When C6H8N3O5Re (P-1) is calculated with r2SCAN+rVV10, the volume per atom is 9.8 Å³ per atom. As measured, it has a volume of 10.56 Å³/atom (292 K, diffraction). When CHN5O3 (Cc) (-1.6% uniaxial strain along [001]) is calculated with PET-MAD-S 1.6+D3(BJ) (machine-learned potential), the volume per atom is 11.0 Å³ per atom. Experiment gives unstrained CHN5O3 (Cc) a volume of 11.22 Å³/atom (173 K, diffraction). We ran HSE06 on cubic ordered Mg₀.₅Zn₀.₅Pt₃ (Fm3̄m, no. 225) and found that its volume per atom is 14.9 Å³ per atom. When orthorhombic CuCoRu₂W₄ (Amm2, no. 38) (-1% uniaxial strain along [001]) is calculated with r2SCAN, the volume per atom is 14.1 Å³ per atom. We ran rVV10 on C12H12N2Te2 (P-1) and found that its volume per atom is 11.3 Å³ per atom. When it is measured, the volume is 11.63 Å³/atom (93 K, diffraction). We ran PET-OMat-S (machine-learned potential) on CoNiAl (P3m1) and found that its volume per atom is 12.1 Å³ per atom. We ran PBEsol on cubic WCrPb₂O₆ (Fm3̄m, no. 225) (+0.8% uniaxial strain along [110]) and found that its volume per atom is 12.1 Å³ per atom. When orthorhombic CuSc₃O (Cmcm, no. 63) (+1% uniaxial strain along [100]) is calculated with r2SCAN, the volume per atom is 16.2 Å³ per atom. When tetragonal Pd₇V (I4/mmm, no. 139) is calculated with PBEsol, the volume per atom is 14.3 Å³ per atom. We ran LDA on MgTi4Co5 (P4/mmm) and found that its volume per atom is 12.4 Å³ per atom. When tetragonal ScTe₄ (P4/mcc, no. 124) is calculated with PBEsol, the volume per atom is 30.0 Å³ per atom. When monoclinic C₃H₃BrN₂O₃ (P2₁/m, no. 11) (+0.5% biaxial strain in the (001) plane) is calculated with r2SCAN+rVV10, the volume per atom is 11.5 Å³ per atom. When hexagonal AlRu₇ (P6̄m2, no. 187) is calculated with PBEsol, the volume per atom is 13.4 Å³ per atom. We ran PBEsol on triclinic Co₂Gd₂B₃C (P1, no. 1) and found that its volume per atom is 12.9 Å³ per atom. We ran PBEsol on tetragonal HgZrMg (P4/nmm, no. 129) and found that its volume per atom is 21.0 Å³ per atom. When tetragonal AlPtRuTi (I4̄m2, no. 119) is calculated with SOGGA11, the volume per atom is 14.6 Å³ per atom. When Sc3GeN (Pm-3m) (at 3 GPa) is calculated with r2SCAN+SOC, the volume per atom is 16.1 Å³ per atom. When hexagonal NiTiGe (P6̄2m, no. 189) (+1.6% biaxial strain in the (10-10) plane) is calculated with r2SCAN, the volume per atom is 14.0 Å³ per atom. When tetragonal TiCoMnSi₂ (I4̄m2, no. 119) is calculated with LDA, the volume per atom is 12.6 Å³ per atom. When tetragonal VZr₈ (I4/mmm, no. 139) (+3% biaxial strain in the (001) plane) is calculated with PET-OMat-S (machine-learned potential), the volume per atom is 22.5 Å³ per atom. When Be2Sn2P3As (C2) is calculated with rVV10, the volume per atom is 21.1 Å³ per atom. When Ti4Ag3Au5 (I4mm) (I4mm order with 60% unlike pairs) is calculated with PBEsol, the volume per atom is 16.7 Å³ per atom. When trigonal ordered In₀.₈₇₅Ga₀.₁₂₅Sb₀.₆₂₅As₀.₃₇₅ (P3m1, no. 156) (at 4 GPa) is calculated with MACE-MPA-0+D3(BJ) (machine-learned potential), the volume per atom is 29.6 Å³ per atom. We ran r2SCAN on trigonal Al₃Ga₃As₂Sb₄ (P3m1, no. 156) (-0.8% biaxial strain in the (10-10) plane) and found that its volume per atom is 26.9 Å³ per atom. We ran r2SCAN+SOC on monoclinic Al₂Ag₄Y₃ (C2/m, no. 12) and found that its volume per atom is 21.8 Å³ per atom. When HfTi2Se6 (C2/m) is calculated with rev-vdW-DF2, the volume per atom is 23.4 Å³ per atom. When monoclinic Mo₂WTaS₈ (Cm, no. 8) (-3.6% biaxial strain in the (100) plane) is calculated with r2SCAN+D3(BJ), the volume per atom is 17.1 Å³ per atom. We ran MACE-MPA-0 (machine-learned potential) on cubic BiPbAu (F4̄3m, no. 216) and found that its volume per atom is 29.6 Å³ per atom. We ran HSE06 on orthorhombic ordered Mg₀.₂₅Hg₀.₂₅Zn₀.₅Te (Fmm2, no. 42) and found that its volume per atom is 31.7 Å³ per atom. We ran OFR2 on cubic plutonium (Fm3̄m, no. 225) (remark: not the ground state) and found that its volume per atom is 20.7 Å³ per atom. When Pu (P21/m) is measured, the volume is 20.04 Å³/atom (diffraction). When tetragonal ordered Ta₀.₅Nb₀.₅Rh₃ (P4/mmm, no. 123) is calculated with PBEsol, the volume per atom is 14.3 Å³ per atom. When tetragonal AgPdHf (I4mm, no. 107) (+1% uniaxial strain along [110]) is calculated with PBEsol, the volume per atom is 17.2 Å³ per atom.